Calculated properties

Q: What does TASK give for monoclinic ZrO2 (P21/c)?
A: The calculated band gap is 4.9 eV.
As measured, it has a band gap of 5.3 eV.

Q: What does r2SCAN give for stannite-type SnMnCu2S4?
A: The net magnetic moment is 0.6 μB per atom.
In experiments on it, the saturation moment per atom is 0.5875 μB (in a saturating field, 1.4 K, vibrating-sample magnetometry).

Task: estimate the PBE result for an isolated sheet of GeSb2Te4 (remark: doubtful).
Answer: electron affinity 4.8 eV

Task: estimate the PBEsol result for H4MnO2Br2 (C2/m) (remark: not the ground state; doubtful).
Answer: mean electron effective mass 1.92 electron masses

Q: What does PBE+U give for VHg2MnF10 (P21/c)?
A: The volume is 16 Å³ per atom.

Task: estimate the PET-MAD-S 1.6 (machine-learned potential) result for ordered Mg0.4Zn0.6O (I-4m2) (-1.5% uniaxial strain along [001]).
Answer: volume 12 Å³ per atom

Q: What does LDA give for ordered ZnSn0.5Ge0.5O3 (R3) (+2.4% biaxial strain in the (0001) plane, other dimensions held)?
A: The mean in-plane stress, positive in tension is 11.07 GPa.

Task: estimate the PBE result for Ni8CoFe2Mn (P4/mmm).
Answer: formation energy -0.1 eV per atom

Task: estimate the PBEsol result for L12 Zn3Ti (Pm-3m) (remark: without LO-TO splitting).
Answer: highest zone-center phonon frequency 267 cm⁻¹

Q: What does PET-OMAD-S (machine-learned potential) give for TlNb3 (Pm-3n)?
A: The volume is 18 Å³ per atom.
Measurements on TlNb3 (Pm-3n) find a volume of 18.58 Å³/atom (diffraction).

Q: What does PBEsol give for CrInF5 (Immm)?
A: The lattice constant b is 6.558 Å.

Task: estimate the r2SCAN result for Al2AsSb (P-4m2) (-1% uniaxial strain along [100]).
Answer: volume 26 Å³ per atom